DFT results

lead indium tantalate [Pmm2] was studied in rev-vdW-DF2, where its ρ equals 9.239 g/cm³, its average nearest-neighbour interatomic distance equals 2.064 Å, its lattice parameter along the a axis equals 4.025 Å, its lattice parameter b equals 8.204 Å, its c equals 4.388 Å and its ⟨dNN⟩ (Ta site, 5-fold coordination) equals 1.970 Å.
Within r²SCAN, CSiO4 [F-43m] is found to have a G_Hill of 76.98 GPa, a modulus of elasticity (Hill average) of 203.8 GPa, an elastic tensor component C11 of 253.5 GPa, an elastic tensor component C12 of 161.9 GPa and an elastic tensor component C44 of 109.0 GPa.
Within PBEsol, PbGe2SeTe2 [P3m1] is found to have a CBM effective mass of 0.18 m_0.
SnHgS2 [R3m] was studied in r²SCAN+rVV10, where its formation enthalpy equals -0.27 eV per atom.
strontium nitride iodide [R-3m] was studied in HSE06@PBE, where its calculated minimum direct band gap equals 3.014 eV.
Within r²SCAN, HfNbTi2Si4 [Pmmm] (at 5 GPa) is found to have a density of states within about 0.2 eV of the Fermi energy of 0.493 states/eV per atom.
rock-salt YSe [Fm-3m] (at 1.5 GPa) was studied in PBEsol, where its density of states within about 0.2 eV of the Fermi energy equals 0.484 states/eV per atom, its mean magnitude of the group velocity on the Fermi surface equals 8.654 10⁵ m/s and its melting temperature equals 2493 K. In the lab, YSe (Fm-3m) at ambient pressure shows a melting point of 2390 K (polycrystal, visual polythermal analysis).
Zn2SnSiO6 [R3] was studied in rigid-ion Morse (force field), where its V/N equals 9.9 Å³ per atom.
Ag2CuAl [I-4m2] was studied in PET-MAD-S 1.6 (machine-learned potential), where its G_Hill equals 22.57 GPa, its modulus of elasticity (Hill average) equals 63.15 GPa, its elastic tensor component C11 equals 110.3 GPa, its elastic tensor component C12 equals 105.0 GPa, its elastic tensor component C13 equals 94.98 GPa and its elastic tensor component C33 equals 129.5 GPa.
Within PET-MAD-S 1.6 (machine-learned potential), InGaAsSb [R3m] (-1.5% biaxial strain parallel to (0001)) is found to have a V/N of 28.2 Å³ per atom.
Within PBEsol, HfScAuGa [F-43m] (using the LuScAuGa cell parameters) is found to have a density of states within about 0.2 eV of the Fermi energy of 1.279 states/eV per atom and a mean magnitude of the group velocity on the Fermi surface of 2.051 10⁵ m/s.
PtZr [Pm-3m] was studied in PBEsol, where its V/N equals 18.2 Å³ per atom. In the lab, it shows a volume of 18.13 Å³/atom (diffraction).
Within PET-OMAD-S+D3(BJ) (machine-learned potential), Al3Ga3As4P2 [Cm] is found to have a G_Hill of 38.18 GPa, a modulus of elasticity (Hill average) of 98.10 GPa, a Poisson's ratio (Voigt–Reuss–Hill average) of 0.285, an empirical Vickers hardness estimate of 5.765 GPa, a longitudinal sound velocity vl (polycrystalline) of 5.473 km/s and a vt (polycrystal) of 3.003 km/s.
Na3BN2 [P2_1/c] (+1.6% biaxial strain parallel to (100)) was studied in AM05, where its calculated minimum direct band gap equals 1.918 eV.
Within PBE+D3(BJ), MoWP2I2 [P-6m2] (at 3 GPa) is found to have a V/N of 19.2 Å³ per atom.
Within r²SCAN, Tl2TaNbO6 [P4/mmm] (ε_[110] = +2%, uniaxial) (remark: doubtful: it includes the strain energy of another functional's geometry) is found to have a strain-induced change in total energy of 1.112 meV/atom.
Within PET-OMat-S (machine-learned potential), a sheet of Sb2Te3 is found to have a lowest optical-branch frequency at the BZ center (negative for an imaginary mode) of 44.86 cm-1.
FeCoNi [I4mm] (at 8 GPa) was studied in PBEsol, where its magnetic moment per atom equals 1.60 μB/atom. In experiments on Fe0.333Co0.333Ni0.333 (alloy, Fm-3m) at ambient pressure, the saturation moment per atom is 1.702 μB (5 K, SQUID magnetometry).
Within PBEsol, ScGaP2 [R-3m] is found to have a calculated electronic band gap of 0.00 eV.
Within PBE, BaCo3Tl2Pb4 [Cmcm] is found to have a largest atomic spin magnetic moment of 1.020 μ_B.
LiNaO [P4/nmm] was studied in WC, where its V/N equals 10.3 Å³ per atom.
Within rev-vdW-DF2, In2B2N3As [P-6m2] is found to have a formation enthalpy of 0.61 eV per atom.
Sr2AgGaO4 [P4/mmm] (using the Sr2AgInO4 cell parameters) was studied in AM05, where its calculated minimum direct band gap equals 0.786 eV.
Sn2AsI [Pmc21] (-1.6% uniaxial strain along [001]) was studied in rev-vdW-DF2, where its density of states within about 0.2 eV of the Fermi energy equals 0.211 states/eV per atom, its strain-induced change in total energy equals 0.751 meV/atom and its σ (uniaxial, tension positive) equals -0.464 GPa.